DFT results

When O6 Si2 Ti1 in C2, #5 (+0.75% (001) biaxial strain) is calculated with PET-MAD-S 1.6 (machine-learned potential), the atomic volume is 15 Å3/atom.

We ran DFT-PBE on In2 N1 P1 in R3m, #160 (under 1 GPa) and found that its atomic volume is 21 Å3/atom.

When Nb1 Si8 Ta2 Ti1 in C222, #21 (-2.4% (010) biaxial strain) is calculated with DFT-r2SCAN, the average DOS within approximately ±0.4 eV of the Fermi level is 0.274 states/eV per atom.

When rock-salt SnP in Fm-3m is calculated with DFT-PBE, the average DOS within approximately ±0.2 eV of the Fermi level is 0.340 states/eV per atom and the average vF is 13.21 10⁵ m/s.

When Al1 C2 Cr4 Ga1 in P6̄m2, #187 is calculated with DFT-PBE, the atomic volume is 11 Å3/atom.

When SiO2 in P1 (+1% biaxial strain in the (001) plane, other dimensions held) is calculated with DFT (LDA), the theoretical minimum vertical band gap is 6.564 eV. In the lab, unstrained SiO2 (P42/mnm) shows an optical gap of 8.75 eV (single crystal, 290 K, optical absorption threshold).

We ran DFT-PBEsol on Ca3La3CdPb in R-3m and found that its heat of formation is -0.2 eV/atom.

We ran DFT-PBE on Au1 Gd1 in Pm3̄m, #221 (under 4 GPa) and found that its net magnetic moment μ is 3.5 μ_B/atom.